Simulation summary

With LDA, we obtain for TiOF₂ (P4/mmm) (at 3 gigapascals) a volume of 13 Å³/atom.

Calculations on CuPt-ordered In₂AsSb (R3m) with PET-OMat-S (machine-learned potential) yield a volume of 33 Å³/atom.

With PBE, we obtain for hexagonal FeTe (P6₃/mmc) a volume of 19 Å³/atom. Experimentally, it has a volume of 17.67 Å³/atom (diffraction).

With RPBE, we obtain for Ga₄Sn₃Pb (I4̄2m) a volume of 26 Å³/atom.

With PBE, we obtain for InGa2P3 (R3) (at 1.5 GPa) a volume of 22 Å³/atom.

With PBE, we obtain for Cd₂HgZnS₄ (P3m1) (under biaxial strain of +1.6% in the (0001) plane) a volume of 25 Å³/atom.

Calculations on Sn₂SeTe (Amm2) with PBE+rVV10L yield a volume of 29 Å³/atom.

With GFN1-xTB (tight binding), we obtain for InN (F-43m) (-1.5% biaxial strain in the (001) plane) a volume of 17 Å³/atom. When unstrained InN (P63mc) is measured, the volume is 15.39 Å³/atom (diffraction).